At the MACE-MPA-0 (machine-learned potential) level, YAlO3 [R32] (at 6 GPa) shows an average volume per atom of 11.3 Å^3/atom. As measured, YAlO3 (P63/mmc) at ambient pressure has a volume of 12.34 Å³/atom (diffraction).
At the PBEsol level, MoP (molybdenum phosphide) [P6_3/mmc, hexagonal] shows an average volume per atom of 14.1 Å^3/atom. As measured, MoP (P-6m2) has a volume of 14.35 Å³/atom (diffraction).
At the r2SCAN level, zinc-blende GaSb [F-43m] shows an average volume per atom of 28.7 Å^3/atom.
According to PBEsol, beta-quartz germania (at a pressure of 12 GPa) has an average volume per atom of 14.2 Å^3/atom. In the lab, GeO2 (P42/mnm) at ambient pressure shows a volume of 9.23 Å³/atom (diffraction).
According to PBE, rock-salt hafnium nitride has an average volume per atom of 11.7 Å^3/atom. In experiments on HfN (Fm-3m), the volume is 11.53 Å³/atom (diffraction).
According to PBEsol, LiPd2Sn2 [P4/nmm, tetragonal] has an average volume per atom of 21.1 Å^3/atom.
According to PBEsol, PdCoNi [I4mm, tetragonal] has an average volume per atom of 12.0 Å^3/atom.
According to RPBE, Hf2Ag [I4/mmm, tetragonal] has an average volume per atom of 21.3 Å^3/atom.